Computed values

Experiment gives In0.5Ga0.5N (alloy, wurtzite, P63mc) a band gap of 1.75 eV (film, 295 K, optical absorption). We ran DFT-HSE06 on InGaN2 (space group Pmc21) and found that its calculated min. direct gap is 1.59 eV and its calculated E_gap with SO coupling is 1.59 eV.
We ran DFT-r2SCAN on a neutral O vacancy in rhombohedral perovskite LaCrO3 and found that its vacancy-induced change in total magnetic moment is 0.00 Bohr magnetons.
We ran r2SCAN+U+rVV10 on Ca2Mo3O8 (space group P-1) and found that its density is 4.77 g/cc and its energy relative to the most stable decomposition products is 59 meV per atom.
When ScInS3 (space group Cmc21) is calculated with DFT-r2SCAN, the magnetic moment per atom is 0.00 Bohr magnetons per atom.